First-principles data

crystal & symmetry & system & experiment & method & remark & top zone-centre optical mode [1/cm] \\
\hline
Mg$_{2}$Pb$_{2}$SSe$_{3}$ & P3m1 & lattice fixed to that of Mg$_{2}$Cd$_{2}$SSe$_{3}$ & - & PET-OMat-S+D3(BJ) (machine-learned potential) & without LO-TO splitting & 371 \\
Na2In2S3Se & C2 & on the lattice of Ag2In2S3Se & - & PBEsol & without LO-TO splitting & 355 \\
KIrTe$_{2}$ & P$\bar{3}$m1 & - & - & PBEsol & without LO-TO splitting & 185 \\
HfO2 & Pa-3 & - & HfO2 (P21/c): highest zone-centre phonon 773 cm⁻¹ (Raman scattering) & HSE06 & without LO-TO splitting & 704 \\
cubic perovskite strontium metasilicate & - & P = 10 GPa & - & r2SCAN & without LO-TO splitting & 686 \\
Hf$_{4}$Mo & R$\bar{3}$m & - & - & MACE-MPA-0 (machine-learned potential) & without LO-TO splitting & 168 \\
Sr$_{2}$AuAs & Fm$\bar{3}$m & - & - & optB88-vdW & without LO-TO splitting & 126 \\
cesium hexafluoroaurate(V) (CsAuF$_{6}$) & R$\bar{3}$m & (0001) plane strained biaxially by +1%, remaining dimensions unchanged & unstrained CsAuF6 (R-3): highest zone-centre phonon 640 cm⁻¹ (powder, infrared absorption) & HSE06 & without LO-TO splitting & 640 \\
cadmium metatantalate (CdTa$_{2}$O$_{6}$) & Imm2 & lattice fixed to that of ZnTa$_{2}$O$_{6}$ & - & PBEsol & without LO-TO splitting & 966 \\
TaRhAl & Imma & - & - & MACE-MPA-0 (machine-learned potential) & without LO-TO splitting & 448 \\
Ti$_{6}$PtIn & Pm$\bar{3}$ & - & - & PET-MAD-S 1.6 (machine-learned potential) & without LO-TO splitting & 281 \\
wurtzite zinc telluride & P6$_{3}$mc & (10$\bar{1}$0) plane strained biaxially by -0.75% & unstrained ZnTe (zinc blende, F-43m): highest zone-centre phonon 177 cm⁻¹ (single crystal, 300 K, off-resonance Raman) & PBEsol & without LO-TO splitting & 185 \\
Ni$_{2}$Al & Cmc2$_{1}$ & P = 5 GPa & - & MACE-MPA-0 (machine-learned potential) & without LO-TO splitting & 367 \\
Sn2Pb3Si3 & Cmm2 & - & - & PBEsol & without LO-TO splitting & 370 \\
ZnO & P3m1 & +2.4% biaxial strain in the (0001) plane, other dimensions held & unstrained ZnO (P63mc): highest zone-centre phonon 551.7 cm⁻¹ (single crystal, 10 K, inelastic neutron scattering) & PBEsol & without LO-TO splitting & 509 \\
GaGeSb & R$\bar{3}$m & - & - & r2SCAN & without LO-TO splitting & 254 \\